First-principles data

DFT (r2SCAN) gives AgInSe2 (silver indium selenide) [#166] a V/N of 22.6 Å³/atom. Experiment gives AgInSe2 (I-42d) a volume of 27.00 Å³/atom (diffraction).

PBEsol+SOC gives Fe3Al2Si [P-3m1] a density of states N(E) averaged over approximately E_F ± 0.2 eV of 0.914 states/eV per atom, a maximum site-projected spin moment of 0.365 μ_B and a largest orbital moment magnitude on any atom of 0.019 μ_B.

rev-vdW-DF2 gives AsS [C2/c] (at 6 GPa) a V/N of 20.0 Å³/atom. Experiment gives AsS (C2/c) at ambient pressure a volume of 25.08 Å³/atom (diffraction).

PET-OMAD-S (machine-learned potential) predicts that P3W2 [#12] has a formation energy per atom of -0.44 eV/atom.

DFT-PBEsol predicts that Fe3GeSn [#166] (spins 120° order) has a theoretical energy gap of 0.00 eV.

PET-OMAD-S (machine-learned potential) predicts that Cu3Ga2Pt2 [#160] has an elastic stiffness c44 of 41.54 GPa, a VRH Poisson's ratio of 0.361, an aggregate compressional wave velocity V_P of 4.144 km s⁻¹, an aggregate shear-wave velocity V_S of 1.932 km s⁻¹ and a θ_D from elastic constants of 271.4 K.

TASK predicts that Al2LiNaSe4 [#121] (on the lattice of LiAgAl2Se4) has a directionally averaged hole effective mass (harmonic mean) of 1.423 m_e.

DFT (r2SCAN) predicts that Fe2Al [P-3m1] has a bulk elastic modulus of 155 GPa.

TM predicts that MnZn2 [P4/mmm] (remark: not the ground state) has a V/N of 16.3 Å³/atom.

hybrid DFT (HSE06) gives Co2MoSi4W2 [#156] a formation energy per atom of 0.12 eV/atom.

rev-vdW-DF2 predicts that Sb4SSeTe4 [R3m] has a V/N of 30.1 Å³/atom.

DFT (r2SCAN) gives TaTiCo2 [P4/mmm] (-4.5% uniaxial strain along [001]) a V/N of 13.3 Å³/atom.

DFT-PBEsol gives La2TaN3O [Immm] a θ_D from elastic constants of 459.2 K.

hybrid DFT (HSE06) predicts that O8V2W [#1] has a theoretical energy gap of 1.56 eV.

PBEsol+DMFT predicts that MgPd5Cd2 [I4/mmm] has a theoretical energy gap of 0.00 eV.

MACE-MPA-0 (machine-learned potential) gives CoPtNi2Si4 [I4mm] (-2.4% biaxial strain in the (001) plane) a V/N of 12.2 Å³/atom.